Calculated properties

Crystal & Symmetry & Functional & Electronic permittivity by r2SCAN & observed \\
\hline
As2 Cs1 H2 O8 Sc1 & P2$_{1}$/c, no. 14 & DFT-r2SCAN & 2.94 & - \\
ordered GeSe$_{0.5}$S$_{0.5}$ & P2$_{1}$/m, no. 11 & DFT-r2SCAN & 11.82 & - \\
Ag1 I1 O6 Zr1 & P312, no. 149 & DFT-r2SCAN & 3.84 & - \\
Li2BaGeS4 & I-42m & DFT-r2SCAN & 4.48 & - \\
rutile GeO$_{2}$ & P4$_{2}$/mnm, no. 136 & DFT-r2SCAN & 3.99 & electronic permittivity = 4.1 (in the basal plane) \\
Cl1 Cu1 Mo1 Te2 & P-3m1, no. 164 & DFT-r2SCAN & 11.78 & - \\
orthorhombic Ba2SiO4 & Pnma & DFT-r2SCAN & 3.35 & - \\
Sr2LuNbO6 & P21/c & DFT-r2SCAN & 4.33 & - \\
thallium lead scandium sulfide TlPb$_{2}$ScS$_{4}$ & Cmmm, no. 65 & DFT-r2SCAN & 10.26 & - \\
silver bismuth sulfide AgBiS$_{2}$ & Fd-3m, no. 227 & DFT-r2SCAN & 13.89 & - \\
Ar1 Ca1 Cl2 & R-3m, no. 166 & DFT-r2SCAN & 2.29 & - \\
lutetium yttrium oxide LuYO$_{3}$ & Cm, no. 8 & DFT-r2SCAN & 4.09 & - \\